DFT results

Q: What does MS0 give for the (100) surface plane of AlZrTaO6 (P4_2nm) (film thickness 7.0 Å)?
A: The calculated smallest direct gap is 3.561 eV.

Task: estimate the hybrid DFT (HSE06) result for IrSb2 (P2_1/c).
Answer: calculated band gap 0.76 eV
Measurements on it find a band gap of 0.98 eV (polycrystal, from high-temperature transport measurements).

Task: estimate the hybrid DFT (HSE06) result for Y4Ag4Se3STe4 (Pm).
Answer: volume 26.9 Å³ per atom

Task: estimate the AM05 result for the (100) surface plane of Sc2Pd2Ga (Immm) (film thickness 6.4 Å).
Answer: density of states within about 0.2 eV of the Fermi level 0.827 states/eV per atom

Task: estimate the PET-MAD-S 1.6 (machine-learned potential) result for Pt2CuGa (I4/mmm).
Answer: volume 13.9 Å³ per atom

Q: What does hybrid DFT (HSE06) give for Li12TaBi3O16 (R3m)?
A: The density is 5.985 g/cm³, the mean distance to the nearest neighbour is 1.991 Å, the lattice constant a is 12.19 Å, the lattice constant c is 7.419 Å, the mean distance from Bi to its 6 nearest neighbours is 2.103 Å and the mean distance from Ta to its 6 nearest neighbours is 2.031 Å.

Q: What does DFT (PBEsol) give for a neutral Sc-on-Y antisite (site 1 of 2) in La2Y3ScTe6 (P-1) (36-atom cell)?
A: The density of states within about 0.4 eV of the Fermi level is 0.709 states/eV per atom.

Q: What does BEEF-vdW give for Fe(Au) in Sr2CoAuN (P4/mmm) (1/6 substitution)?
A: The density of states within about 0.4 eV of the Fermi level is 0.538 states/eV per atom, the spin polarisation near the Fermi level is -11.00 %, the net spin moment of the cell is 2.824 μB and the largest spin moment on one atom is 2.877 μB.

Task: estimate the r2SCAN+SOC result for Ga substituting for Si (site 5 of 5) in W3Si5C8 (Cm) (1 in 10) (remark: doubtful: it includes the strain energy of another functional's geometry).
Answer: substitution energy 1.26 eV

Task: estimate the HISS+SOC result for cotunnite HfO2 (Pnma).
Answer: calculated band gap 5.79 eV
When HfO2 (phase not stated) is measured, the band gap is 5.8 eV (approximate).

Task: estimate the DFT (r2SCAN) result for Hf2Zr2SO5 (P1).
Answer: density 7.707 g/cm³, mean distance to the nearest neighbour 2.163 Å, lattice constant a 5.487 Å, lattice constant b 5.492 Å, lattice constant c 5.551 Å and mean distance from S to its 4 nearest neighbours 2.506 Å

Task: estimate the r2SCAN+D3(BJ) result for H(i)^0 in ZrPtSe2Te2 (P-3m1) (24-atom supercell).
Answer: largest shift of a host atom 0.289 Å